Computed values

Task: estimate the GGA-PBEsol result for α′-InAg$_3$ (Pm-3m, #221).
Answer: ρ$_{calc}$ 10.27 g cm⁻³, mean nearest-neighbour (NN) spacing 2.926 Å, length of lattice vector a 4.138 Å and Ag-site bond length averaged over the 12 nearest neighbours 2.926 Å
In the lab, InAg3 (Pm-3m) shows a = 4.144 Å (diffraction).

Task: estimate the SevenNet-0 (machine-learned potential) result for AlGaZr$_4$C$_2$ (P-6m2, #187).
Answer: bulk modulus 120 GPa

Task: estimate the GGA-PBE result for LuScTa2O8 (C2) (remark: doubtful).
Answer: electron effective mass 1.44 m₀

Task: estimate the rev-vdW-DF2 result for TaFeS$_2$Te$_2$ (P-6m2, #187).
Answer: total magnetic moment per atom 0.24 μB per atom

Task: estimate the MACE-MPA-0 (machine-learned potential) result for CdSnSi2O7 (C2) (remark: without LO-TO splitting).
Answer: highest-frequency Γ mode without LO–TO splitting 1027 cm-1

Q: What does GGA-PBE give for ThCr2Si2-type Co$_2$PrSi$_2$ (+1.6% biaxial strain parallel to (001), zero out-of-plane strain)?
A: The mean nearest-neighbour (NN) spacing is 2.471 Å, the d$_{min}$(Si–first shell) is 2.307 Å and the distance from silicon to the furthest atom in its first coordination sphere is 2.307 Å.

Task: estimate the MACE-MPA-0 (machine-learned potential) result for ZrHfO$_4$ (P-4m2, #115) ((001) biaxial strain, ε = -1.5%) (remark: without LO-TO splitting).
Answer: highest-frequency Γ mode without LO–TO splitting 662 cm-1

Q: What does GGA-PBE give for hexagonal HoCo4C (P6/mmm, #191)?
A: The atomic volume is 12.0 Å³/atom.

Q: What does Tersoff (force field) give for Ge$_2$Si (C2/m, #12)?
A: The lowest q = 0 optical phonon frequency ν$_{opt}$ (minus sign if imaginary) is 142.0 cm-1.

Q: What does PET-OMat-S (machine-learned potential) give for MoLa$_2$SbSe$_2$ (P-4m2, #115) (at 1 GPa)?
A: The atomic volume is 26.7 Å³/atom.

Task: estimate the GGA-PBE result for PbMg$_2$ (Fm-3m, #225) (+1.5% biaxial strain parallel to (001), zero out-of-plane strain) (remark: doubtful: the k-mesh, or the interpolation on it, may be too coarse).
Answer: density of states within about 0.2 eV of the Fermi energy 0.129 states/eV per atom

Task: estimate the PBE+U result for In$_4$Gd$_3$Si (I4/mcm, #140).
Answer: length of lattice vector a 8.367 Å and length of lattice vector c 11.71 Å

Q: What does GGA-PBE give for HfMoN2 (P-3m1)?
A: The atomic volume is 11.0 Å³/atom.

Task: estimate the MACE-MPA-0 (machine-learned potential) result for Mo$_2$VSi$_6$ (Fmmm, #69).
Answer: atomic volume 13.3 Å³/atom

Q: What does DFT-LDA give for paraelectric hexagonal YMnO3 (P63/mmc) (+2% biaxial strain in the (10-10) plane)?
A: The total magnetic moment per atom is 0.80 μB per atom.
As measured, YMnO3 (hexagonal, P63cm) has a saturation moment per atom of 0.04 μB (in a saturating field, average per Mn over oxygen-deficient strained film on Al2O3 with coexisting ferromagnetic and antiferromagnetic regions, SQUID magnetometry).

Q: What does PET-OMAD-S (machine-learned potential) give for SnOS (P213)?
A: The bulk modulus is 106 GPa.

Task: estimate the GGA-PBE result for Hg$_2$AgAu (Fm-3m, #225) (remark: without LO-TO splitting).
Answer: highest-frequency Γ mode without LO–TO splitting 92 cm-1

Task: estimate the PBE+D3(BJ) result for gray As.
Answer: relative energy vs. the Pm-3m polymorph -78.34 meV atom⁻¹

Task: estimate the GGA-PBEsol result for Al$_2$Mg (Fd-3m, #227) ((001) biaxial strain, ε = +1.5%).
Answer: computed energy band gap 0.00 eV

Task: estimate the PET-OMat-S (machine-learned potential) result for Li2W2O7 (P-1) (-2% biaxial strain in the (001) plane).
Answer: E$_{strain}$ 4.078 meV atom⁻¹ and average in-plane stress (tensile positive) -2.503 GPa

Task: estimate the rev-vdW-DF2 result for InAgClBr (Amm2, #38) (ε_[100] = -1.5%, uniaxial).
Answer: electron effective mass 0.39 m₀

Task: estimate the GGA-PBEsol result for Al$_3$InO$_6$ (R3, #146) (+2.4% biaxial strain parallel to (0001), zero out-of-plane strain).
Answer: mean nearest-neighbour (NN) spacing 1.931 Å, d$_{min}$(In–first shell) 2.100 Å and distance from indium to the furthest atom in its first coordination sphere 2.306 Å

Task: estimate the SevenNet-l3i5 (machine-learned potential) result for YScAlN3 (P3m1).
Answer: bulk modulus 180 GPa

Q: What does PET-OMat-S (machine-learned potential) give for an atomically thin sheet of MoO$_3$ (in-plane ε$_{xx}$ = ε$_{yy}$ = -1%)?
A: The E$_{strain}$ is 1.719 meV atom⁻¹ and the average in-plane stress (tensile positive) is -1.581 N/m.

Q: What does WC give for NiPtGeSi (P2$_1$, #4) ((100) biaxial strain, ε = +3%)?
A: The Fermi-level density of states is 0.450 states/eV per atom.

Q: What does PBE+U+D3 give for AgCsO (Cmcm, #63)?
A: The bulk modulus is 21 GPa.

Q: What does GGA-PBEsol give for Hf2Zr5N7 (C2/m) (+1.2% biaxial strain in the (010) plane)?
A: The distance from nitrogen to the furthest atom in its first coordination sphere is 2.333 Å and the perpendicular strain ε$_⊥$ along the (010) normal is -0.862 %.

Task: estimate the r2SCAN meta-GGA result for NiSi$_2$ (Fm-3m, #225) (ε_[110] = -1%, uniaxial).
Answer: density of states within about 0.2 eV of the Fermi energy 0.271 states/eV per atom and mean carrier speed at the Fermi energy 6.687 10⁵ m/s

Task: estimate the GGA-PBE result for W$_2$Nb (I4/mmm, #139) ((001) biaxial strain, ε = +1.6%).
Answer: computed energy band gap 0.00 eV

Task: estimate the PBE0@PBE result for HfLi$_5$P$_3$ (C2/c, #15) ((001) biaxial strain, ε = -0.8%).
Answer: computed energy band gap 2.37 eV

Q: What does DFT-LDA give for ZnScInO$_4$ (R3m, #160) (ε_[11-20] = -1%, uniaxial)?
A: The hole effective mass m$_h$* harmonically averaged over directions is 1.795 m₀, the E$_{strain}$ is 0.633 meV atom⁻¹ and the axial stress under uniaxial loading (tensile positive) is -1.524 GPa.

Q: What does rev-vdW-DF2 give for NbMnS$_4$ (Amm2, #38) (+2.4% biaxial strain parallel to (100), zero out-of-plane strain)?
A: The mean nearest-neighbour (NN) spacing is 2.403 Å, the d$_{min}$(Nb–first shell) is 2.474 Å and the distance from niobium to the furthest atom in its first coordination sphere is 2.484 Å.